Computed values

Within r²SCAN, Mo2Ga2C [P63/mmc] is found to have a calculated E_g of 0.00 eV. When it is measured, the band gap is 0 eV (metallic, no gap).